Computed values

crystal & space group & system & functional & theoretical electronic band gap [eV] & experimental value \\
\hline
SnSi3 & P3m1 & -2.4% biaxial strain in the (0001) plane & vdW-DF-cx & 0.00 & - \\
Nb2AlC MAX phase & P63/mmc, hexagonal & at 2 GPa & PBE & 0.00 & Nb2AlC (P63/mmc) at ambient pressure: band gap 0 eV (a metal, no gap) \\
Ni2Ga3 & P-3m1, trigonal & +1% biaxial strain in the (0001) plane & LDA+SOC & 0.00 & - \\
rock-salt ZrC & Fm-3m, cubic & - & PBE & 0.00 & - \\
PdAuSnSb & P3m1, trigonal & - & r2SCAN & 0.00 & - \\
AgAlO2 & P63/mmc & - & MS2 & 1.63 & AgAlO2 (β, cristobalite type): band gap 2.95 eV \\
K3Sb & P63/mmc & - & HSE06@PBE & 1.00 & band gap 1.1 eV (α) \\
CaMg2As2 & P-3m1, trigonal & - & HSE06@PBE & 1.93 & - \\
hexagonal LaBr3 & - & - & HSE06@PBE & 5.54 & band gap 5.9 eV \\
ZrO2 & P42/nmc & +1% uniaxial strain along [110] & HSE06@PBE & 6.00 & unstrained ZrO2 (tetragonal, P42/nmc): band gap 5.8 eV \\
tetragonal PtS & - & +1% uniaxial strain along [001], other dimensions held & PBEsol & 0.43 & unstrained PtS (P42/mmc): band gap 1.4 eV (powder, diffuse reflectance) \\
GaAlN2 & P3m1, trigonal & +3% biaxial strain in the (0001) plane, other dimensions held & HSE06@PBE & 3.68 & - \\
Na8SO3 & Pm-3m, cubic & - & r2SCAN+rVV10 & 2.47 & - \\
rutile GeO2 & - & started as Pnnm & GW (G₀W₀@PBE) & 3.61 & band gap 4.6 eV (rutile, single crystal, spectroscopic ellipsometry) \\
TiSiC2 & P-4m2, tetragonal & - & PBE & 0.43 & - \\
Rb2AgBiCl6 & Fm-3m, cubic & on the lattice of Cs2AgBiCl6 & HSE06@PBE & 2.87 & - \\
NbTa2C3 & P-3m1, trigonal & on the lattice of HfTa2C3 & r2SCAN & 0.00 & - \\
GeSnC2 & P-4m2, tetragonal & - & LAK & 2.03 & - \\
zeta′-Au5Sn & - & +1.6% uniaxial strain along [0001] & PBEsol & 0.00 & unstrained Au5Sn (R32): band gap 0 eV (a metal, no gap) \\
La2Se2S & P-3m1, trigonal & - & HSE06@PBE & 2.76 & - \\
antifluorite Li2Te & Fm-3m & - & r2SCANh & 3.40 & - \\
Li2CN2 & I4/mmm, tetragonal & +2% uniaxial strain along [001], other dimensions held & HSE06@PBE & 4.84 & - \\
Heusler LuNi2Sn & Fm-3m, cubic & - & vdW-DF-cx & 0.00 & - \\
MgHgS2 & P-4m2 & - & HSE06@PBE & 2.12 & - \\